DFT results

At the r2SCAN meta-GGA level, InAg2NaF6 (P21/c) shows a formation energy of -2.2 eV per atom.

At the r2SCAN meta-GGA level, Ga3Fe (P42/mnm) shows a formation energy of -0.1 eV per atom. In the lab, Ga3Fe (P42/mnm) shows a formation enthalpy of -99.2 kJ/mol, or -0.257 eV/atom (powder, 298 K, direct synthesis calorimetry).

At the r2SCAN meta-GGA level, Mg4NiAu3 (P4/mmm) shows a formation energy of -0.5 eV per atom.

According to r2SCAN+rVV10, NaKS2 (P-62m) has a formation energy of -1.0 eV per atom.

At the r2SCAN meta-GGA level, PdY3Se2 (Fddd) shows a formation energy of -1.6 eV per atom.

At the r2SCAN meta-GGA level, Cu3In (P63/mmc) shows a formation energy of 0.0 eV per atom.

At the r2SCAN meta-GGA level, Ga2Ru2Y (I4/mmm) shows a formation energy of -0.5 eV per atom.

According to r2SCAN meta-GGA, AgDySe2 (I41md) has a formation energy of -1.4 eV per atom.